formula, symmetry, system, theory, average volume per atom [Å³ per atom], observed
Cu2HgTiS4, I-42m, -, PBEsol, 19.6, -
NiPtB2, "Pmn2_1, no. 31", -, r2SCAN, 9.7, -
Sc3RuAg2, P4/mmm, -, r2SCAN, 18.7, -
t-HfO2, -, -1.5% equibiaxial strain in (110), LDA+SOC, 10.3, unstrained HfO2 (P21/c): volume 11.53 Å³/atom (diffraction)
Cd5S2Se2Te, R3m, -, PET-MAD-S 1.6 (machine-learned potential), 22.7, -
GaScCu2S4, "I-4, no. 82", -, LDA, 18.8, -
NiPdCu8In2, Immm, -, PET-OMat-S (machine-learned potential), 13.7, -
Sc2PdRh, P4/mmm, -, r2SCAN+rVV10, 17.1, -
Al2ScYGe2, "Pm, no. 6", -, PBEsol, 18.8, -
Cu2Pt2AsPS4, "Cm, no. 8", at p = 4 GPa, r2SCAN, 16.5, -
AlCsC2S6, "R-3, no. 148", -, SevenNet-0 (machine-learned potential), 24.9, -
AgCu2Ir2, "C2/m, no. 12", -, r2SCAN, 13.8, -